Computed values

Within rVV10, GeCr2SiTe6 (R3) (applied [1-100]–[11-20] shear of +1.5%) is found to have a maximum local spin moment of 2.994 μB, a strain energy of 0.682 meV/atom and a shear stress σs of 0.504 GPa. LiH (Fm-3m) (+1.5% uniaxial strain along [110]) was studied in PBE+D3(BJ) (remark: without LO-TO splitting), where its highest optical phonon frequency at Γ equals 702 cm^-1. When unstrained LiH (Fm-3m) is measured, the highest zone-centre phonon is 590.4 cm⁻¹ (zone-centre TO phonon). SnSeTe (P6_3mc) was studied in PBE+D3(BJ), where its mean density of states in a window of roughly ±0.2 eV centred on EF equals 0.568 states/eV per atom. Within PET-MAD-S 1.6+D3(BJ) (machine-learned potential), 2H-AlP is found to have a formation energy of -0.71 eV atom⁻¹. In the lab, AlP (F-43m) shows a formation enthalpy of -166.5 kJ/mol (single crystal, 298 K). Within GGA-PBEsol, CoPd3Ni2Si3 (I-4m2) is found to have a lattice parameter a of 3.908 Å, a cell length c of 16.51 Å, a calculated density of 7.636 g/cm^3 and a ⟨dNN⟩ of 2.384 Å. HfZrO4 (Pc) was studied in GW (G₀W₀@PBE), where its calculated minimum vertical band gap equals 5.876 eV. Within GGA-PBEsol, SnPb3Se3Te (Pm) (remark: doubtful: it includes the strain energy of another functional's geometry) is found to have a formation energy of -0.42 eV atom⁻¹. Within PET-MAD-S 1.6 (machine-learned potential), ordered Ga0.5Al0.5N (Pm) (+2.4% biaxial (010) strain at constant perpendicular cell length) is found to have a strain energy of 17.61 meV/atom and a mean biaxial stress (tension positive) of 10.35 GPa. LiTaO3 (Pnma) was studied in GGA-PBEsol, where its calculated minimum vertical band gap equals 2.568 eV. When LiTaO3 (R3c) is measured, the smallest direct gap is 4.9 eV (298 K). Within GGA-PBEsol, FePd (R-3m) is found to have a mean density of states in a window of roughly ±0.2 eV centred on EF of 0.935 states/eV per atom, an average electron speed at the Fermi level of 3.674 10⁵ m/s, a spin polarization around the Fermi energy of -68.84 % and a maximum local spin moment of 2.995 μB. In the lab, FePd (P4/mmm) shows an ordered moment of 3.01 μB (powder, for Fe, neutron diffraction at room temperature). Within GGA-PBE, GaAl5As6 (Pmm2) (+3% biaxial (001) strain at constant perpendicular cell length) is found to have a ⟨dNN⟩ of 2.532 Å, a minimum distance from As to its nearest neighbors of 2.529 Å and a largest As–ligand distance in the first coordination shell of 2.545 Å. CsVBr3 (P6_3/mmc) was studied in GGA-PBEsol, where its maximum local spin moment equals 2.481 μB. In experiments on it, the ordered moment is 1.87 μB (for V, at a low temperature, by neutron scattering). Within rev-vdW-DF2, Sc2Ge2Te5 (P-3m1) (+0.5% uniaxial strain along [11-20]) is found to have a lattice parameter a of 4.171 Å, a cell length c of 17.03 Å, a calculated density of 5.632 g/cm^3, a ⟨dNN⟩ of 2.916 Å, a minimum distance from Te to its nearest neighbors of 2.843 Å and a largest Te–ligand distance in the first coordination shell of 3.069 Å. Within GGA-PBEsol, Be4TeO7 (F-43m) (-1% biaxial strain in the (111) plane) is found to have a CBM effective mass of 0.32 m_0. Within GGA-PBEsol, Ba2ZrTiO6 (Fm-3m) is found to have a mean atomic volume of 13.6 Å3/atom. BiSmCuO4 (I4mm) was studied in r²SCAN, where its magnetization M equals 0.69 Bohr magnetons per atom. MoSiC2 (P-4m2) ((001) plane strained biaxially by +1%) was studied in LDA, where its mean atomic volume equals 11.7 Å3/atom. Within r2SCAN+rVV10, Fe4Co3Pd (Im-3m) (keeping the Fe4Co3Ni lattice) is found to have a magnetization M of 2.25 Bohr magnetons per atom. Within GGA-PBE, RuGe (Pm-3m) is found to have a G_VRH of 68.53 GPa, a modulus of elasticity (Hill average) of 185.6 GPa, an elastic constant C11 of 391.5 GPa, an elastic constant C12 of 122.5 GPa, an elastic constant C44 of 42.08 GPa and a ν (Hill average) of 0.354. Co3Ni3Sn4S4 (Cm) was studied in PET-OMat-S (machine-learned potential), where its formation energy equals -0.37 eV atom⁻¹. In2BPSb2 (C2/m) was studied in PET-MAD-S 1.6 (machine-learned potential), where its minimum optical phonon frequency ω_min at the Γ point (imaginary modes negative) equals -59.28 cm^-1. AlBAs2 (P-6m2) was studied in PBE+D3(BJ), where its calculated density equals 3.481 g/cm^3, its ⟨dNN⟩ equals 2.191 Å, its lattice parameter a equals 3.795 Å, its cell length c equals 7.177 Å and its average nearest-neighbor distance at the 3-coordinate As site equals 2.191 Å. Within GGA-PBE, ScTaO4 (P-4m2) is found to have a mean atomic volume of 10.8 Å3/atom. YN (P6_3/mmc) (relaxed from P63/mmc) was studied in GGA-PBE, where its formation energy equals -1.65 eV atom⁻¹. In the lab, YN (cubic, Fm-3m) shows a formation enthalpy of -299.2 kJ/mol, or -1.551 eV/atom (298 K). CuAu-ordered GaSb0.5As0.5 ((001) plane strained biaxially by +0.5%) was studied in PET-OMat-S (machine-learned potential), where its strain energy equals 0.362 meV/atom and its mean biaxial stress (tension positive) equals 0.428 GPa. HfGeSi4O12 (C2) (at 6 GPa) was studied in GGA-PBEsol (remark: doubtful), where its hole eff. mass (directional harmonic avg.) equals 4.308 m_0. BaSc2SnO6 (R32) (at 8 GPa) was studied in GGA-PBEsol, where its volume change equals -5.588 %. Within GGA-PBE, ordered CdS0.5Se0.5 (Cm) (+1% biaxial (100) strain at constant perpendicular cell length) is found to have a ⟨dNN⟩ of 2.610 Å, a minimum distance from Se to its nearest neighbors of 2.664 Å and a largest Se–ligand distance in the first coordination shell of 2.695 Å. ScZrCo2In (Cmmm) was studied in LDA, where its lattice parameter a equals 9.663 Å, its b equals 9.947 Å, its cell length c equals 3.296 Å, its calculated density equals 7.734 g/cm^3, its ⟨dNN⟩ equals 2.540 Å and its minimum distance from Co to its nearest neighbors equals 2.333 Å. Within r2SCAN+rVV10, Ge4SSe3 (Pm) (+1% uniaxial strain along [010]) is found to have a calculated energy gap of 0.94 eV. Measurements on GeS0.25Se0.75 (alloy, Pnma) find a band gap of 1.27 eV (nanostructure, diffuse reflectance). Within TASK, Pb2ZrSnO6 (R3m) ([0001] axis strained uniaxially by -2.25%) is found to have a calculated minimum vertical band gap of 4.368 eV. WMoC (I-4m2) ([110] axis strained uniaxially by -1.6%) was studied in SevenNet-l3i5 (machine-learned potential), where its mean atomic volume equals 12.6 Å3/atom.